Simulation summary

Formula	Symmetry	Case	Theory	Volume [A^3/atom]	experiment
PbS	F-43m	-	PET-OMat-S (machine-learned potential)	36.4	PbS (Fm-3m): volume 25.86 Å³/atom (120 K, diffraction)
BeHgZn2Te4	Pm	+1.5% biaxial strain in the (001) plane	MACE-MPA-0 (machine-learned potential)	30.1	-
WPb2	P6_422	-	PBE	22.8	-
GdYN2	P-6m2	at 15 GPa	PBEsol	15.6	-
Ni2NBr	P-6m2	at 10 GPa	PBEsol	11.4	-
Ge2Ga2O5	P-3m1	-	rev-vdW-DF2	11.9	-
Heusler Co2FeSi	-	-	LDA	10.3	-
W2MoSi6	C2/m	+0.5% biaxial strain in the (010) plane	r2SCAN	13.5	-
ordered Sn0.25Si0.25Ge0.5O2	P-1	-	rigid-ion Morse (force field)	9.7	-
CoNiCu4	R-3m	-	PBEsol	13.2	-
ordered NiGe0.25Si0.75	P2_1	-	PBE	12.7	-
Ga8N5P3	P3m1	-	PBE	14.9	-
Hf4CN	I-4m2	-1.5% biaxial strain in the (001) plane	PET-OMat-S (machine-learned potential)	15.9	-
GaAl2PAs2	I-4m2	-	PBE+D3	22.4	-
Sn2Ge5Pb	R3m	-	GFN1-xTB (tight binding)	28.3	-
ordered CdS0.25Se0.25Te0.5	P3m1	-	PBEsol	30.0	-